DFT results

With DFT-HSE06, we obtain for the (0 0 1) face of CaMoO4 (I41/a) (t_film = 8.3 Å) a calculated bandgap of 4.87 eV. Experiment gives bulk CaMoO4 (I41/a) a band gap of 4.76 eV (single crystal, optical absorption edge).
Calculations on the (11-20) face of ordered Mg0.5Zn0.5O (R3m) (t_film = 9.8 Å) with DFT-r2SCAN yield a calculated bandgap of 2.32 eV. In experiments on Mg0.5Zn0.5O (alloy), the band gap is 4.5 eV (film).
With DFT-PBEsol, we obtain for Nb3Sn (Pm-3m) a calculated bandgap of 0.00 eV. Experimentally, Nb3Sn (phase not stated) has a band gap of 0 eV (a metal, no gap).
With DFT-PBE, we obtain for the (11-20) face of TiNb2MoN4 (P-6m2) (t_film = 5.8 Å) a calculated bandgap of 0.00 eV.
With HSE06@PBE, we obtain for Cs3RbBa4I12 (Pm) a calculated bandgap of 4.60 eV.
Calculations on an ultrathin sheet of MoSTe (R3m) (number of layers: 1) with HSEsol yield a calculated bandgap of 1.68 eV.
With HSE06@PBE, we obtain for the (010) surface of GeSi2N4 (P21/m) (6.0 Å film) a calculated bandgap of 2.80 eV.
With DFT-HSE06, we obtain for the (10-10) face of wurtzite CdSe (P63mc) (t_film = 14.9 Å) a calculated bandgap of 1.96 eV. Experimentally, bulk CdSe (hexagonal, P63mc) has a band gap of 1.74 eV.
Calculations on AlGaAs2 (P3m1) with DFT-PBEsol yield a calculated bandgap of 0.71 eV.
Calculations on Ga10AlSbP12 (P1) with revPBE yield a calculated bandgap of 0.37 eV.
Calculations on an ultrathin sheet of Al3GaSe2S2 with HSE06@PBE yield a calculated bandgap of 2.76 eV.
Calculations on SnPb5S4Se2 (Cmmm) with r2SCAN+rVV10 yield a calculated bandgap of 0.00 eV.
Calculations on the (1 0 0) face of D023 ZrAl3 (t_film = 8.0 Å) with r2SCAN+D3(BJ) yield a calculated bandgap of 0.00 eV. Measurements on bulk ZrAl3 (tetragonal, I4/mmm) find a band gap of 0 eV (a metal, no gap).
Calculations on ordered AlSb0.5As0.5 (P4mm) with DFT (LDA) yield a calculated bandgap of 0.00 eV.
Calculations on GaAlAsP (I212121) with DFT-r2SCAN yield a calculated bandgap of 1.79 eV.
With DFT-PBE, we obtain for MnFeNi2 (P4/mmm) a calculated bandgap of 0.00 eV.